Calculations on NiRhCu8 (P2/m) with HISS yield a volume of 11.9 Å³ per atom.
Calculations on Na4Ba3SrAs4 (P-43m) with PBEsol yield a hole mass (harmonic mean over directions) of 1.061 m_e, a shear modulus (Hill average) of 12.38 GPa, a Young's modulus (Hill average) of 32.49 GPa, a highest zone-centre vibration of the computed cell of 169.1 cm⁻¹, an energy of mixing from NaSrAs and NaBaAs in the F-43m structure of 3.753 meV/atom and a Poisson's ratio (Hill average) of 0.312.
When LiCu2Si (Fm-3m) is measured, the volume is 12.04 Å³/atom (diffraction). Calculations on LiCu2Si (Fm-3m) with PBEsol yield a volume of 11.5 Å³ per atom.
Calculations on Ru3Si (Fm-3m) with AM05 (remark: without LO-TO splitting) yield a highest zone-center phonon of 253 cm⁻¹.
Calculations on In2Al (P4/mmm) with PBEsol yield a lowest optical phonon at the zone centre (negative if imaginary) of 35.93 cm⁻¹.
With r²SCAN, we obtain for In3NbS4 (I-43m) a computed smallest direct gap of 2.201 eV.
Calculations on D022 TaPt3 (I4/mmm) with EAM (force field) yield an elastic constant C11 of 223.9 GPa, an elastic constant C12 of 232.3 GPa, an elastic constant C13 of 174.7 GPa, an elastic constant C33 of 172.6 GPa and an elastic constant C44 of 41.00 GPa.
Calculations on Fe2Ni3Pt (P4/mmm) with HSEsol (remark: doubtful: it relaxed to a cell whose proportions differ from the given one's by over 8%) yield a magnetic moment of 1.60 μB per atom.
With r²SCAN, we obtain for YLuH4 (P4/nmm) ((2,2) superlattice) a phonon-limited resistivity at 300 K of 15.4 μΩ cm.
Calculations on Y2Fe4Si3Ge (Amm2) (-2.4% (001) biaxial strain) with HISS+SOC yield a computed band gap of 0.00 eV.
With r²SCAN, we obtain for AlGa3Sb2Bi2 (Fmm2) a formation energy of -0.12 eV per atom.
Calculations on B8 aluminium arsenide (+2.4% (0001) biaxial strain) with HSE06 yield a lowest optical phonon at the zone centre (negative if imaginary) of 145.6 cm⁻¹.
With LDA, we obtain for BaAgGaSn2 (I-4m2) (remark: doubtful: it includes the strain energy of another functional's geometry) a formation energy of -0.44 eV per atom.
Calculations on AgMgInS3 (Cm) with optB88-vdW+U (remark: doubtful) yield a hole mass (harmonic mean over directions) of 1.124 m_e.
With RPA@r2SCAN, we obtain for ζ-V4C3 a formation energy of -0.52 eV per atom.
Experimentally, SrTiO3 (I4/mcm) has a = 5.511, c = 7.796 Å (diffraction). Experimentally, SrTiO3 (Pm-3m) has a density of 5.123 g/cm³ (298 K). Calculations on tetragonal strontium titanium trioxide with r²SCAN yield a lattice constant a of 5.518 Å, a lattice constant c of 7.827 Å, a density of 5.114 g/cm³, a mean distance to the nearest neighbour of 2.099 Å and a mean distance from Ti to its 6 nearest neighbours of 1.956 Å.
With AM05, we obtain for AuIn2 (Fm-3m) (-0.5% biaxial strain in the (110) plane) a density of states within about 0.2 eV of the Fermi level of 0.348 states/eV per atom and a mean Fermi velocity of 11.46 10⁵ m/s.
Calculations on Sr2AuAs (R3m) with PBEsol (remark: doubtful: the gap is so narrow that the bands may be inverted) yield an electron effective mass of 0.38 electron masses.
With HISS, we obtain for Ta5V (Cmmm) a volume of 17.4 Å³ per atom.
With PBEsol, we obtain for Nb3IrPd2 (P4/mmm) a volume of 15.7 Å³ per atom.
Calculations on L12 PdCu3 (Pm-3m) with LDA yield a lowest optical phonon at the zone centre (negative if imaginary) of 156.0 cm⁻¹.
Calculations on Al4PAs2Sb (I-42m) (+2% uniaxial strain along [100]) with PET-OMat-S (machine-learned potential) (remark: without LO-TO splitting) yield a highest zone-center phonon of 390 cm⁻¹.
Measurements on unstrained Nb (Im-3m) find a volume of 18.07 Å³/atom (diffraction). With r2SCAN+rVV10, we obtain for ω-Nb (P6/mmm) (+1.5% uniaxial strain along [1-100]) a volume of 18.7 Å³ per atom.
With PBEsol, we obtain for WGe2 (tungsten digermanide) (I4/mmm) a density of states within about 0.2 eV of the Fermi level of 0.281 states/eV per atom and a mean Fermi velocity of 4.633 10⁵ m/s.
With r2SCAN+D3(BJ), we obtain for HfMo3S5Te3 (P3m1) a lowest optical phonon at the zone centre (negative if imaginary) of 15.82 cm⁻¹.
Calculations on ScIrNiIn (F-43m) with PBEsol yield a bulk modulus of 162 GPa.
Calculations on BAl2PAs2 (I-4m2) with PET-MAD-S 1.6 (machine-learned potential) yield a formation energy of -0.32 eV per atom.
With PBEsol, we obtain for LiTlSSe (Cc) an elastic Debye temperature of 176.2 K.
With PBEsol, we obtain for Mg2AuAg (Fm-3m) (input cell with Fm-3m symmetry) a formation energy of -0.44 eV per atom.
Calculations on LaPtNiSn (R3m) with vdW-DF-cx yield a volume of 21.0 Å³ per atom.
Experiment gives unstrained Sr2Sb2O7 (weberite, Imma) a band gap of 4.0 eV. With HSE06, we obtain for strontium pyroantimonate weberite (-1.6% (001) biaxial strain) a computed band gap of 3.47 eV.
With r²SCAN, we obtain for RbAgH3 (I4/mmm) an elastic constant C13 of 12.19 GPa, an elastic constant C33 of 30.77 GPa, an elastic constant C44 of 15.61 GPa, a Poisson's ratio (Hill average) of 0.224, a longitudinal speed of sound in a polycrystal of 2.679 km/s and a transverse speed of sound in a polycrystal of 1.598 km/s.